Calculated properties

triclinic CaGe₂O₅, Hf incorporated on the Ca sublattice (Hf_Ca), 1 in every 4 substituted | HSE06 hybrid DFT | calculated maximum bandgap in the neighbourhood of the Fermi energy: 3.001 eV | calculated HOMO-LUMO gap: 3.001 eV
CdS₈Zn₇ [Pm, No. 6], Se incorporated on the S sublattice (Se_S) (site 6 of 8), 1 in every 16 substituted | HSE06 hybrid DFT | calculated maximum bandgap in the neighbourhood of the Fermi energy: 2.904 eV | calculated HOMO-LUMO gap: 2.904 eV
PbS₂Zn [P3m1, No. 156], neutral Pb vacancy defect (Vac_Pb) (3-fold site), supercell size: 32 atoms | HSE06+D3(BJ) (remark: doubtful: the moment doesn't fit the electron count, so bands are partly filled on this k-mesh) | calculated maximum bandgap in the neighbourhood of the Fermi energy: 0.406 eV | calculated HOMO-LUMO gap: 0.000 eV | cell spin magnetic moment: 1.5 Bohr magnetons | largest on-site spin moment: 0.334 Bohr magnetons
AuO₈RbS₂ [P-1, No. 2] | r2SCAN50 | calculated maximum bandgap in the neighbourhood of the Fermi energy: 7.056 eV | calculated HOMO-LUMO gap: 7.056 eV
BaAg2SiSTe3 [P1], P substituting for S, 1 in 4 | HSE06 hybrid DFT | calculated maximum bandgap in the neighbourhood of the Fermi energy: 0.837 eV | calculated HOMO-LUMO gap: 0.000 eV
cubic perovskite KO₃U, Mo incorporated on the U sublattice (Mo_U), 1 in every 7 substituted | HSE06 hybrid DFT (remark: doubtful) | calculated maximum bandgap in the neighbourhood of the Fermi energy: 1.593 eV
LiMnO₄P [Cmcm, No. 63], Al incorporated on the Mn sublattice (Al_Mn), 1 in every 4 substituted | DD-RSH-CAM (remark: not the ground state; doubtful: the moment doesn't fit the electron count, so bands are partly filled on this k-mesh) | calculated maximum bandgap in the neighbourhood of the Fermi energy: 5.831 eV | calculated HOMO-LUMO gap: 0.000 eV | cell spin magnetic moment: 14.5 Bohr magnetons | largest on-site spin moment: 4.458 Bohr magnetons
As₂CaGa₂O₇ [R32, No. 155], S incorporated on the O sublattice (S_O) (2-fold site), 1 in every 21 substituted | DFT (PBEsol) | calculated maximum bandgap in the neighbourhood of the Fermi energy: 3.286 eV | calculated HOMO-LUMO gap: 3.286 eV
Cu₂S₄SiZn [Pmn2₁, No. 31], C incorporated on the Si sublattice (C_Si), 1 in every 4 substituted | HSE06 hybrid DFT | calculated maximum bandgap in the neighbourhood of the Fermi energy: 2.436 eV | calculated HOMO-LUMO gap: 2.436 eV; vs measured: undoped Cu2S4SiZn (wurtz-stannite, Pmn21): band gap 2.97 eV (300 K, indirect)
As₅Ga₅InP [P2, No. 3] | CAM-B3LYP | calculated maximum bandgap in the neighbourhood of the Fermi energy: 3.548 eV | calculated HOMO-LUMO gap: 3.548 eV
Ba₂Cl₂NiO₁₀Te₄ [P-1, No. 2], neutral O vacancy defect (Vac_O) (site 1 of 5), supercell size: 38 atoms | HSE06 hybrid DFT | calculated maximum bandgap in the neighbourhood of the Fermi energy: 3.098 eV | calculated HOMO-LUMO gap: 3.098 eV | cell spin magnetic moment: 4 Bohr magnetons | largest on-site spin moment: 1.724 Bohr magnetons
As₂LiO₇Sc [C2, No. 5] | r2SCAN+D3(BJ) | calculated maximum bandgap in the neighbourhood of the Fermi energy: 4.707 eV | calculated HOMO-LUMO gap: 4.707 eV
Al₂AsP [Pmm2, No. 25] | revTPSS | calculated maximum bandgap in the neighbourhood of the Fermi energy: 1.386 eV | calculated HOMO-LUMO gap: 1.386 eV
Pb₂SrTe₃ [P-3m1, No. 164] | r2SCANh | calculated maximum bandgap in the neighbourhood of the Fermi energy: 1.896 eV | calculated HOMO-LUMO gap: 1.896 eV
ZrGe2O6 [C2/c], Sc substituting for Zr, 1 in 4 | HSEsol (remark: doubtful: the cell may not be fully relaxed) | calculated maximum bandgap in the neighbourhood of the Fermi energy: 5.079 eV | calculated HOMO-LUMO gap: 0.575 eV | largest on-site spin moment: 0.363 Bohr magnetons
Mg₂S₅Se₃Zn₆ [P3m1, No. 156] | r2SCAN+D3(BJ) | calculated maximum bandgap in the neighbourhood of the Fermi energy: 2.139 eV | calculated HOMO-LUMO gap: 2.139 eV
GeSb2Te4 [R3m], Fe substituting for Sb (site 2 of 2), 1 in 8 | sX-LDA | calculated maximum bandgap in the neighbourhood of the Fermi energy: 0.339 eV | calculated HOMO-LUMO gap: 0.339 eV | cell spin magnetic moment: 4.999 Bohr magnetons | largest on-site spin moment: 4.302 Bohr magnetons
W2S3Se [P3m1], neutral Se vacancy, 24-atom cell | rev-vdW-DF2 | calculated maximum bandgap in the neighbourhood of the Fermi energy: 0.491 eV | calculated HOMO-LUMO gap: 0.491 eV
Ga4NP3 [Cm] | HSE06 hybrid DFT | calculated maximum bandgap in the neighbourhood of the Fermi energy: 1.340 eV | calculated HOMO-LUMO gap: 1.340 eV
ZnSbI [Cmcm], neutral Zn interstitial, 30-atom cell | DD-RSH-CAM | calculated maximum bandgap in the neighbourhood of the Fermi energy: 1.437 eV | calculated HOMO-LUMO gap: 1.437 eV
BaGa₂Se₂Te₂ [Cccm, No. 66], neutral Ba vacancy defect (Vac_Ba), supercell size: 42 atoms | HSE06 hybrid DFT | calculated maximum bandgap in the neighbourhood of the Fermi energy: 1.766 eV
CaSc2O4 [I41/amd], Se substituting for O, 1 in 16 | HSE06 hybrid DFT | calculated maximum bandgap in the neighbourhood of the Fermi energy: 4.117 eV | calculated HOMO-LUMO gap: 4.117 eV
ilmenite-type O₃SiZn | HISS | calculated maximum bandgap in the neighbourhood of the Fermi energy: 7.173 eV | calculated HOMO-LUMO gap: 7.173 eV
Ca₃OSi [Imma, No. 74], P incorporated on the Si sublattice (P_Si), 1 in every 8 substituted | HSE06 hybrid DFT | calculated maximum bandgap in the neighbourhood of the Fermi energy: 0.646 eV | calculated HOMO-LUMO gap: 0.000 eV; vs measured: undoped Ca3OSi (Imma): band gap 0.87 eV (powder, diffuse reflectance)